Calculated properties

Compound, Symmetry, Case, Method, Remark, Result, measured
orthorhombic MgZnLa2Al2, Immm, -, DFT-HSE06, -, bulk elastic modulus 47 GPa, -
monoclinic Sc2Pb3Ge, Pm, -, rev-vdW-DF2, -, D(E) averaged from about 0.2 eV below to about 0.2 eV above EF 0.548 states/eV per atom, -
tetragonal ZrPt6Ag, P4/mmm, +2.4% biaxial strain parallel to (001), DFT-HSE06, -, D(E) averaged from about 0.2 eV below to about 0.2 eV above EF 0.646 states/eV per atom, -
SrReTeO6, P312, -, SevenNet-0 (machine-learned potential), -, volume per atom 16 Å3/atom, -
C4HN5, P21/c, +1.5% uniaxial strain along [100], r²SCAN+D3(BJ), -, volume per atom 12 Å3/atom, "unstrained C4HN5 (P21/c): volume 12.72 Å³/atom (200 K, diffraction)"
Co6Li2CdSi3, Cmmm, on the lattice of Co6Zn2CdSi3, DFT-HSE06, -, spin polarization near the Fermi level -15.22 %; largest atomic spin magnetic moment 0.922 μB, -
NbPt3, P21/m, -2.4% biaxial strain in the (010) plane, DFT-PBEsol, -, D(E) averaged from about 0.4 eV below to about 0.4 eV above EF 0.508 states/eV per atom; strain-induced change in total energy 29.22 meV per atom; mean in-plane normal stress in the tension-positive convention -12.59 GPa, -
Cu2MnF6, C2/m, -, vdW-DF-C09, doubtful: it includes the strain energy of another functional's geometry, enthalpy of formation -1.9 eV/atom, -
monoclinic CaMnCl4, P2/m, -, r²SCAN+rVV10, doubtful, mh* (harmonic average over directions) 1.877 m_0, -
HfNiC2, P4/nmm, -, PET-OMat-S (machine-learned potential), -, wavenumber of the lowest-lying optical phonon at the Brillouin zone centre (negative if imaginary) 80.13 cm⁻¹, -
tetragonal Pt3Ni, P4/mmm, -, RPA@PBEsol, doubtful: it includes the strain energy of another functional's geometry, enthalpy of formation -0.1 eV/atom, -
trigonal Pt2Cu4Al9, P-3m1, -, LAK, -, D(E) averaged from about 0.4 eV below to about 0.4 eV above EF 0.224 states/eV per atom, -
tetragonal La2MnZnAs2S2, P-4m2, -, DFT (LDA), -, computed band gap 0.0 eV, -
monoclinic Mg2Sn3O8, C2/m, -, DFT-r2SCAN, -, θD from elastic constants 457.4 K, -
rhombohedral YSc5AlN7, R3m, -, SevenNet-l3i5 (machine-learned potential), -, arithmetic mean of the Voigt and Reuss shear moduli 110.0 GPa; Hill Young's modulus EH 276.3 GPa; C11 332.4 GPa; C12 124.7 GPa; C13 98.13 GPa; C33 388.3 GPa, -
orthorhombic MgCd2Zn2O5, C222, -, DFT-PBEsol, doubtful, mh* (harmonic average over directions) 1.669 m_0, -
tetragonal ScSbS, P4/nmm, -, optPBE-vdW, -, volume per atom 22 Å3/atom, -
BaSrTiS4, I4mm, -, SevenNet-l3i5 (machine-learned potential), -, bulk elastic modulus 55 GPa, -
KPbGeO3F, P-6m2, -, DFT-HSE06, -, computed band gap 3.9 eV, -
KNaPuCl6, Cm, -, BEEF-vdW, -, net magnetic moment μ 0.4 μB per atom, -
Ca2MnO3, Immm, "+3.6% uniaxial strain along [010], other dimensions held", DFT-r2SCAN, doubtful, mh* (harmonic average over directions) 5.189 m_0, -
monoclinic NaLiScSbS4, P2/m, -, DFT-PBEsol, -, enthalpy of formation -1.3 eV/atom, -
tetragonal Ta2Mn3Al, P4/mmm, -3.6% biaxial strain parallel to (110), DFT-PBEsol, -, net magnetic moment μ 0.3 μB per atom, -
tetragonal Sr2WO4, I4/mmm, +1% biaxial strain parallel to (100), DFT-PBEsol, -, volume per atom 14 Å3/atom, -